Calculated properties

wurtzite GeC, from an initial WZ structure by HSE03 => calculated lowest direct band-gap energy E_dir 3.777 eV
BiAlS3 (space group R3c), at 1.5 GPa by LDA => calculated lowest direct band-gap energy E_dir 1.673 eV
HfZr3O8 (space group Pmmm) by HSE => calculated lowest direct band-gap energy E_dir 4.980 eV
Sr2TiSnO6 (space group P4/mmm) by PBE0 => calculated lowest direct band-gap energy E_dir 4.497 eV
AlF3 (space group Pm-3m) by PBE0 => calculated lowest direct band-gap energy E_dir 11.64 eV; vs measured: AlF3 (R-3c): band gap = 11.0 eV (approximate value)
aluminum indium oxide AlInO3 (space group R3c), -4.5% [11-20] uniaxial strain by HSE06@PBE => calculated lowest direct band-gap energy E_dir 4.315 eV
lead hafnium tin oxide Pb2HfSnO6 (space group P4mm) by r2SCAN0 => calculated lowest direct band-gap energy E_dir 4.838 eV
LaIn2N3 (space group P-3m1), on the lattice of LaSc2N3 by HSE => calculated lowest direct band-gap energy E_dir 1.451 eV
lanthanum iron zirconium sulfide La2FeZrS6 (space group Fm-3m) by PW91 (remark: doubtful: the gap is so narrow that the bands may be crossed or inverted) => calculated lowest direct band-gap energy E_dir 0.529 eV
cadmium zinc telluride CdZn3Te4 (space group P3m1) by r²SCAN => calculated lowest direct band-gap energy E_dir 1.295 eV
β-GaN, biaxial ε_∥ = -1.2%, (001) plane by PBE+D3(BJ)-ATM => calculated lowest direct band-gap energy E_dir 1.685 eV; vs measured: unstrained GaN (zincblende, F-43m): band gap = 3.3 eV (0 K, direct)
lanthanum yttrium oxide LaYO3 (space group P3m1), +3% uniaxial deformation along [11-20], cell otherwise fixed by GW (G0W0 from PBE) => calculated lowest direct band-gap energy E_dir 5.796 eV
CaPdF6 (space group R-3) by GGA-PBE => calculated lowest direct band-gap energy E_dir 2.019 eV
WMoS2Se2 (space group Pm), biaxial ε_∥ = -3%, (001) plane by GFN1-xTB (tight binding) (remark: doubtful: it relaxed to a cell whose proportions differ from the given one's by over 8%) => calculated lowest direct band-gap energy E_dir 1.437 eV; vs measured: WMoS2Se2 (alloy, P63/mmc): optical gap = 1.74 eV (nanostructure, UV-Vis absorbance)
tungsten molybdenum oxide WMo3O12 (space group Pm), [100], [001] shear strain component = +2.25% by GGA-PBE => calculated lowest direct band-gap energy E_dir 2.249 eV
MgSnSiO5 (space group Amm2) by HSE => calculated lowest direct band-gap energy E_dir 4.346 eV